RuNO2F6 (space group Cmmm) (at 6 GPa) was studied in PBEsol+DMFT, where its computed band gap equals 1.87 eV. Within DD-RSH-CAM, AgGaGeO4 (space group #82) is found to have a computed band gap of 5.04 eV. AlInN2 (space group #115) was studied in DFT-HSE06, where its computed band gap equals 2.25 eV. Experiment gives Al0.5In0.5N (alloy, wurtzite, P63mc) an optical gap of 2.56 eV (film, sputtered on sapphire, degenerate n-type 10^20-10^21 cm-3, Burstein-Moss shifted). Within vdW-DF2, Sr2Ru4Si3Ge (space group #38) is found to have a computed band gap of 0.00 eV. Within DFT-HSE06, MgHgSe2 (space group #115) ((001) biaxial strain, ε = +2.4%) is found to have a computed band gap of 1.48 eV. Within HISS, Ru2Pt (space group #189) is found to have a computed band gap of 0.00 eV. MgNb2Ni3 (space group #123) ((001) biaxial strain, ε = -1.6%) was studied in DFT-HSE06, where its computed band gap equals 0.00 eV. CaZn4S5 (space group #119) was studied in SCAN, where its computed band gap equals 2.44 eV. Within DFT-HSE06, Ti2WCu (space group #123) is found to have a computed band gap of 0.00 eV. Within DFT-PBEsol, calcium selenate (CaSeO4) (space group #82) is found to have a computed band gap of 4.25 eV. Within optB88-vdW, Pd5CdP (space group #123) is found to have a computed band gap of 0.00 eV. Within AM05, vanadium-gallium (V3Ga) (space group #223) (keeping the Nb3Ga lattice) is found to have a computed band gap of 0.00 eV. Experimentally, unstrained V3Ga (phase not stated) has a band gap of 0 eV (a metal, no gap). Co2MnNiB2 (space group #42) (strained +2.25% in shear between [001] and [100]) was studied in DFT-r2SCAN, where its computed band gap equals 0.00 eV. ZnHgAl (space group #129) was studied in DFT-HSE06, where its computed band gap equals 0.00 eV. BiSb3Te6 (space group Pm) was studied in AK13, where its computed band gap equals 0.54 eV. Measurements on BiSb3Te6 (alloy, R-3m) find a band gap of 0.17 eV (FTIR absorption edge). Sc2S2Se (space group #71) was studied in DFT-HSE06, where its computed band gap equals 2.14 eV. Ti2CB (space group #164) was studied in SCAN, where its computed band gap equals 0.00 eV. Ba2LaTaO6 (space group R-3) (+0.8% uniaxial strain along [1-100]) was studied in DFT-r2SCAN (remark: doubtful: the cells may differ in a second way, such as a distortion that only some of them made, so their differences needn't come from the stated change), where its computed band gap equals 4.12 eV. Hf4RhGa (space group P4/mmm) was studied in DFT-PBEsol, where its computed band gap equals 0.00 eV. Cd2STe (space group #166) was studied in DFT (LDA), where its computed band gap equals 0.00 eV. GaAlN2 (space group P4/nmm) (at 5 GPa) was studied in DFT-PBEsol, where its computed band gap equals 2.09 eV. Within DFT-HSE06, Ge5STe4 (space group R3m) (remark: doubtful: two programs disagree under PBEsol) is found to have a computed band gap of 1.00 eV. BaWF6 (space group Fm-3m) was studied in DFT-PBEsol, where its computed band gap equals 0.00 eV. Within HSE12, InAlS2 (space group #15) (keeping the InAlSe2 lattice) is found to have a computed band gap of 1.49 eV.